Calculated properties

compound & space group & case & method & remark & result & experiment \\
\hline
Zr2TiMnAl3 & P6mm & - & mBEEF & doubtful & N(E) within ~0.4 eV of EF 0.540 states/eV per atom; electron spin polarization in an energy window around EF 17.07 %; highest spin moment of any atom 3.493 Bohr magnetons & - \\
Ba₂Er₂O₅ & C2/m & - & MVS & - & calculated E_gap 3.22 eV & - \\
CdHgMg₂S₃Se & Pm & - & HSE06 & - & mass per unit volume 4.456 g/cm3; average nearest-neighbor distance ⟨dNN⟩ 2.498 Å; lattice parameter a 6.740 Å; unit-cell parameter b 4.149 Å; c 7.152 Å; lattice angle β of the conventional cell 90.12 degrees & - \\
Sr4GeSe5 & I4 & on the lattice of Ca4GeSe5 & HSE06 & without LO-TO splitting & top zone-centre optical mode 203 cm⁻¹ & - \\
AlB₆N₄P₃ & R3m & biaxially strained by +3% in the (0001) plane, cell otherwise fixed & PBEsol & doubtful: the gap is so narrow that the bands may be crossed or inverted & calculated minimum vertical band gap 0.795 eV & - \\
AlCoZnZr & F4̄3m & - & PBEsol & without LO-TO splitting & top zone-centre optical mode 275 cm⁻¹ & - \\
AsGa₂In₂Sb₃ & Pmm2 & - & PET-OMat-S (machine-learned potential) & - & V/N 31.5 Å3/atom & - \\
MgO₃Sn & P2₁/m & - & rVV10 & - & lowest Γ-point phonon frequency excluding acoustic modes (imaginary reported as negative) 82.63 cm⁻¹ & - \\
PtRh & Pmmn & - & r²SCAN & - & formation energy per atom -0.02 eV per atom & - \\
BeZnSeTe & P3m1 & - & PET-OMat-S (machine-learned potential) & without LO-TO splitting & top zone-centre optical mode 494 cm⁻¹ & - \\
LuTaSe4 & P2/c & - & HSE06 & - & formation energy per atom -1.20 eV per atom & - \\
beta-Mg₂Si & - & biaxially strained by +3% in the (110) plane, cell otherwise fixed & HSE06 & without LO-TO splitting & top zone-centre optical mode 268 cm⁻¹ & unstrained Mg2Si (Fm-3m): highest zone-centre phonon 266.9 cm⁻¹ (300 K, infrared-active TO mode) \\
CGa₂ & P6₃/mmc & - & HISS & - & lowest Γ-point phonon frequency excluding acoustic modes (imaginary reported as negative) 75.53 cm⁻¹ & - \\
InMgNi₂ & P4/mmm & - & PET-OMat-S (machine-learned potential) & - & formation energy per atom -0.18 eV per atom & - \\
GaInO₇Zn₄ & P6₃/mmc & biaxially strained by +2.4% in the (0001) plane, cell otherwise fixed & DD-r²SCANH & - & calculated E_gap 3.54 eV & GaInO7Zn4 (amorphous): optical gap 2.85 eV (298 K, nominal target composition, film Zn content differs, Tauc plot) \\
S₅TeV₂W & Cm & using the WMo₂S₅Te cell parameters & PBEsol+DMFT & - & largest long-lived d-shell local moment in the paramagnetic state 0.536 Bohr magnetons; largest equal-time local magnetic moment of any d shell 1.869 Bohr magnetons; quasiparticle mass renormalisation 1.407 & - \\